Compound & Symmetry & Case & Functional & Remark & Result & observed \\
\hline
orthorhombic BeSiN2 & Pna21 & - & r2SCAN, averaged at 300 K & - & average hole effective mass 1.64 m_0 & - \\
Cs5AcTe8 & I-4 & - & HSE & - & theoretical smallest direct gap 1.63 eV & - \\
BaIn2Br4 & Pmn21 & - & r2SCAN+rVV10 & - & CBM effective mass 0.49 m_0 & - \\
PbGe$_2$Br$_3$Cl$_3$ & P31m & - & r2SCAN+rVV10 & - & wavenumber of the softest optical phonon -80 cm^-1; wavenumber of the highest vibrational mode at the Brillouin zone center with TO–LO splitting 227 cm^-1 & - \\
CaPdSi & P2$_1$3 & - & r²SCAN & - & ρ$_{calc}$ 4.53 g/cc; energy above the convex hull of competing phases 44 meV/atom; crystal binding energy relative to isolated atoms 4.40 eV atom⁻¹; density of states at the Fermi level 0.22 per eV per atom & - \\
Ca$_4$Yb & P6$_3$/mmc & - & r2SCAN+rVV10 & - & average volume per atom 41.4 Å3/atom & - \\
CsCl-type PdAl & - & - & GGA-PBEsol & - & formation enthalpy -0.90 eV atom⁻¹ & PdAl (phase not stated): formation enthalpy -180 kJ/mol \\
YAl$_2$AsSe$_6$ & P1 & - & r2SCAN+rVV10 & - & static dielectric constant 13.0 & - \\
Cs$_3$Mn$_2$GeCl$_9$ & Amm2 & - & r2SCAN+rVV10 & or more & largest principal effective mass of holes 50 m_0 & - \\
RbCuSe & P6$_3$/mmc & - & HSE & - & formation enthalpy -0.81 eV atom⁻¹ & - \\
KNa$_2$B$_3$O$_6$ & C2/c & - & HSE06, on the structure from r2SCAN & - & electronic contribution to the relative permittivity at the HSE06 level 2.30 & - \\
NaCuZrSe$_3$ & Cmcm & - & HSE & - & theoretical smallest direct gap 0.97 eV; ρ$_{calc}$ 5.15 g/cc; energy above the convex hull of competing phases 13 meV/atom & NaCuZrSe3 (Pnma): band gap 1.0 eV (powder, diffuse reflectance) \\
Sr3GaN3 & P63/m & - & r2SCAN+rVV10 & - & ρ$_{calc}$ 4.69 g/cc; energy above the convex hull of competing phases -27 meV/atom; crystal binding energy relative to isolated atoms 4.18 eV atom⁻¹ & density 4.616 g/cm³ (hexagonal, 235 K, X-ray density) \\
PdAs & Pm-3m & - & r²SCAN & - & net spin moment 0.00 Bohr magnetons per atom & - \\
α-magnesium sulphate & - & - & r²SCAN & - & average volume per atom 11.0 Å3/atom & volume 11.03 Å³/atom (300 K, diffraction) \\
LBO & I-42d & - & r²SCAN & - & ρ$_{calc}$ 1.71 g/cc; energy above the convex hull of competing phases 3 meV/atom; crystal binding energy relative to isolated atoms 6.40 eV atom⁻¹ & LiB3O5 (Pna21): density 2.474 g/cm³ (single crystal) \\
Li$_5$NiCuSi$_2$ & P3m1 & - & GGA-PBEsol & - & net spin moment 0.00 Bohr magnetons per atom & - \\
RbInSi$_2$S$_6$ & I4/mcm & - & r²SCAN & - & formation enthalpy -0.92 eV atom⁻¹ & - \\
NaTcO$_3$ & Pm-3m & wavelength: 633, thickness: 20 & GGA-PBEsol & - & lowest plasma energy E$_p$ over electric-field directions 5.74 eV; transparency bandwidth above the lowest plasmon energy 0.59 eV; R(633 nm) 80 %; plasmonic quality factor −ε$_1$/ε$_2$ at 633 nm 4.01; lightness in CIE L*a*b* colour space 56; CIELAB a* 69 & - \\
Bi$_4$ZrTi$_2$O$_{12}$ & Aea2 & - & r²SCAN & - & theoretical smallest direct gap 3.10 eV & - \\
Y3RuI3 & P21/m & - & r2SCAN+rVV10 & - & net spin moment 0.00 Bohr magnetons per atom & - \\
TaCCl & Pmmn & - & r2SCAN+D4 & - & average volume per atom 18.6 Å3/atom & - \\
Ta$_{22}$Cd$_5$C$_{22}$ & I4/mmm & - & r²SCAN & - & theoretical bandgap 0.00 eV & - \\
LiRaF3 & Pm-3m & - & PBEsol, harmonic & - & lowest zone-centre optic phonon wavenumber calculated with PBEsol (negative when imaginary) 127 cm^-1; PBEsol wavenumber of the highest mode at q = 0 with no LO-TO correction 339 cm^-1; PBEsol-calculated frequency of the lowest-lying cell-doubling phonon (negative for an unstable mode) 55 cm^-1; largest imaginary phonon frequency from PBEsol (shown as negative, 0 if none) 0 cm^-1; maximum phonon frequency (PBEsol) 465 cm^-1; average phonon frequency (PBEsol) 223 cm^-1 & - \\